* PdCuAsO in P4/nmm: r2SCAN (remark: metallic, and in good metals electrons carry most of the heat) bulk/shear modulus ratio 4.26, longitudinal sound velocity 3.95 km s⁻¹, vt 1.67 km s⁻¹, mean sound velocity vm 1.89 km s⁻¹, Debye temperature 220 K, minimum lattice thermal conductivity 0.62 W m⁻¹ K⁻¹
* MnUTe3 in Cmcm: r2SCAN+rVV10 worst-axis ρ0λ 159 ×10⁻¹⁶ Ω m², spin polarisation of the current 76 %
* selenate jarosite RbFe3(SeO4)2(OH)6: r2SCAN+U shifted to the HSE06 gap direct absorption onset at α = 1 μm⁻¹ 3.62 eV, theoretical absorption onset relative to the band gap 0.33 eV, direct absorption onset at α = 10 μm⁻¹ 4.27 eV, 589 nm absorption coefficient due to k-conserving transitions 0.00 per μm, ideal solar cell efficiency η (thickness L = 0.5 μm, direct absorption) 0.9 %
* Ba5AuP in P21/m: r2SCAN+rVV10 P(EF) -61 %
* LaNiPtAl in R3m: r2SCAN magnitude of e²qQ/h at the Ni site 13.3 MHz, highest zero-field quadrupole resonance frequency of the Ni nuclei 6.66 MHz, principal component of the electric field gradient at the aluminum site 3.72 ×10²¹ V/m², Al quadrupolar asymmetry parameter ηQ 0.00, magnitude of e²qQ/h at the Al site 13.2 MHz, highest zero-field quadrupole resonance frequency of the Al nuclei 3.96 MHz
* Ni14PtAl in Amm2: r2SCAN net magnetization 0.6 μ_B/atom
* Ca2PbF8 in C2/m: r2SCAN E_hull 30 meV atom⁻¹, cohesive energy 4.53 eV per atom, ρ 4.62 g/cm3, formation energy with SOC -3.231 eV per atom
* Zr2Cu4GaAl in P-3m1: r2SCAN dNN(Cu–Al) 2.52 Å, dNN(Cu–Ga) 2.53 Å, dNN(Zr–Cu) 2.71 Å
* Cs3Bi2NpSe6 in C2/m: r2SCAN+rVV10 theoretical lowest direct bandgap 1.19 eV, theoretical Eg^SOC 0.44 eV
* RbScHBP2O9 in P-1: r2SCAN volume per atom 12 Å³ per atom [observed: volume 12.35 Å³/atom (293 K, diffraction)]
* ScRuPdGa in F-43m: r2SCAN number of 4s electrons per gallium atom in filled states 1.2, Ga 4s-band center vs. EF (occupied states) -7.30 eV, number of 4p electrons per gallium atom in filled states 2.3, Ga 4p-band center vs. EF (occupied states) -3.61 eV
* Nb4GeB in P4/mcc: r2SCAN average atomic basin volume of niobium from Bader analysis 15.8 Å^3, average atomic basin volume of germanium from Bader analysis 17.6 Å^3, average atomic basin volume of boron from Bader analysis 11.6 Å^3
* BaAg2TiO4 in I222: r2SCAN magnitude of e²qQ/h at the O site 2.56 MHz, highest zero-field quadrupole resonance frequency of the O nuclei 0.758 MHz
* La8SbAs3Te4 in R-3m: r2SCAN+rVV10 G 34.9 GPa, Young's modulus 88.6 GPa, negative ratio of transverse to axial strain 0.27, ρ 6.34 g/cm3, bulk modulus 63.5 GPa, elastic anisotropy (universal index) 1.9
* FeRhPdCu in F-43m: r2SCAN number of 3d electrons per iron atom in filled states 6.4, Fe 3d-band center vs. EF (occupied states) -3.59 eV, number of 4d electrons per rhodium atom in filled states 8.5, Rh 4d-band center vs. EF (occupied states) -2.37 eV, number of 4d electrons per palladium atom in filled states 9.3, Pd 4d-band center vs. EF (occupied states) -3.31 eV
* SrCo2AsP in I4mm: HSE06 theoretical band-gap energy 0.0 eV